Simulation summary

Compound, Symmetry, Case, expt., Method, Remark, Top optical phonon [cm-1]
SnS2, "P21/c, monoclinic", -, "SnS2 (P-3m1): highest zone-centre phonon = 339 cm⁻¹ (single crystal, room-temperature far-infrared reflectivity)", LDA, without LO-TO splitting, 373
Ni4AuPdRh2Ge4, "I4mm, tetragonal", -0.8% biaxial strain in the (001) plane, -, PBEsol, without LO-TO splitting, 322
GaZn2CaSi, "I4mm, tetragonal", -, -, PET-OMat-S (machine-learned potential), without LO-TO splitting, 334
MgGe2HgTe4, "P2/m, monoclinic", -, -, PET-OMat-S (machine-learned potential), without LO-TO splitting, 190